Computed values

Q: What does r²SCAN+SOC give for iron palladium in No. 141 (biaxially strained by +1% in the (001) plane)?
A: The net magnetic moment μ is 1.75 μ_B/atom.
Experiment gives unstrained Fe0.5Pd0.5 (alloy, Fm-3m) a saturation moment per atom of 1.586 μB.

Task: estimate the PBEsol+SOC result for Ca2RuPtO6 in No. 12.
Answer: net magnetic moment μ 0.18 μ_B/atom

Task: estimate the r²SCAN+rVV10 result for iron monoaluminide in No. 74 (biaxially strained by +3% in the (001) plane).
Answer: net magnetic moment μ 1.13 μ_B/atom

Q: What does SCAN+rVV10 give for Na2MnSnS4 in No. 82 (biaxially strained by +3% in the (001) plane)?
A: The net magnetic moment μ is 0.00 μ_B/atom.